When orthorhombic SiMoN2Br4 in Amm2, No. 38 is calculated with PBE, the theoretical smallest direct gap is 1.792 eV.

When a free-standing 2D crystal of Ga3As2N is calculated with PBE (remark: doubtful), the work function is 4.77 eV.

We ran rev-vdW-DF2 on tetragonal BiFeO3 in P4mm, No. 99 ((001)-plane biaxial strain: -0.8%) and found that its theoretical band gap is 0.35 eV.

We ran r2SCAN on B2 CoGa in Pm-3m and found that its volume is 11.5 Å³/atom. In experiments on CoGa (Pm-3m), the volume is 11.98 Å³/atom (diffraction).

When trigonal ZrHf2S4Se2 in P3m1, No. 156 (ε_biax = +1% in the (0001) plane, all other strains zero) is calculated with r2SCAN+rVV10, the theoretical smallest direct gap is 1.533 eV.

When tetragonal PbTiO3 is calculated with vdW-DF-cx, the hole mass (harmonic mean over directions) is 0.585 m_e.

When tetragonal HfSnO4 in P4/mmm, No. 123 is calculated with r2SCAN, the volume is 10.8 Å³/atom.

When cubic LiCo3Pt4O12 in Im-3, No. 204 is calculated with PBE+U, the net moment is 0.14 μB/atom.

We ran rSCAN on monoclinic Cu2NiSn in Pm, No. 6 (shear strain of +1.5% between the [001] and [010] directions) and found that its density of states within about 0.2 eV of the Fermi level is 0.434 states/eV per atom, its energy relative to the unstrained cell is 0.471 meV/atom and its shear stress is 0.740 GPa.

When MgOsO3 in R-3 is calculated with HSE06, the theoretical band gap is 0.00 eV.

When Pd2GeSi in Pmn21 (+1.5% uniaxial strain along [001], other dimensions held) is calculated with PBEsol, the density of states within about 0.2 eV of the Fermi level is 0.265 states/eV per atom, the energy relative to the unstrained cell is 2.049 meV/atom and the uniaxial stress, positive in tension is 3.225 GPa.

When tetragonal RbGa3 in I-4m2, No. 119 is calculated with HSE06@PBE (remark: doubtful: the step to a band edge, which was taken from another method's bands, may not hold here), the theoretical band gap is 0.45 eV.

We ran LDA on HfTi3O8 in C222 (+0.75% uniaxial strain along [100]) and found that its mean electron mass is 0.60 m_e.

We ran GW (G₀W₀@PBEsol) on cubic TiPtSi in F-43m, No. 216 (+1% axial strain along [001] at fixed cross-section) and found that its theoretical smallest direct gap is 2.245 eV.

We ran PBEsol on monoclinic ordered Na0.5Li0.5Pd3 in C2/m, No. 12 and found that its density of states within about 0.2 eV of the Fermi level is 1.161 states/eV per atom.

When tetragonal FePt2Ni5 in P4/mmm, No. 123 ((001)-plane biaxial strain: -1.5%) is calculated with EAM (force field), the volume is 11.4 Å³/atom.